Simulation summary

Crystal  Symmetry  System  Functional  Remark  Result  observed
ordered ZnS0.6Se0.4  R3m  -1.2% uniaxial strain parallel to [1-100]  PET-OMat-S (machine-learned potential)  -  volume 21.4 Å^3/atom  -
hafnium silicate  F-43m  -  DFT (LDA)  -  calculated Eg^dir 5.093 eV  -
platinum silicide  P4/nmm  -  DFT-PBEsol  -  compression modulus 203 GPa  -
Mn2PdRu  P4/mmm  -  PET-OMat-S (machine-learned potential)  doubtful: it relaxed to a cell whose proportions differ from the given one's by over 8%  elastic stiffness coefficient c44 84.94 GPa; maximum zone-centre vibrational frequency of the computational cell 241.8 cm-1  -
Li2NbO6Ta  R-3  -1.5% uniaxial strain parallel to [11-20]  HSE06@PBE  -  calculated E_gap 4.74 eV  -
ThRh2  P63/mmc  at 3 GPa  r²SCAN+SOC  -  electronic density of states near the Fermi level (within about 0.2 eV) 0.243 states/eV per atom  -
Al2B4N5As  P3m1  at 3 GPa  PBE+D3(BJ)  -  unit-cell parameter a 2.581 angstrom; unit-cell edge length c 20.84 angstrom; density 3.344 g/cm3; mean nearest-neighbour (NN) spacing 1.677 angstrom; shortest Al nearest-neighbour distance 1.825 angstrom; largest Al–ligand distance in the first coordination shell 2.266 angstrom  -
Mn3SnC  Pm-3m  +1% biaxial strain in the (001) plane  DFT-PBE  -  net spin moment 0.65 Bohr magnetons per atom  unstrained Mn3SnC (cubic antiperovskite, Pm-3m): saturation moment per atom = 0.234 μB (powder, 5 K, SQUID magnetization)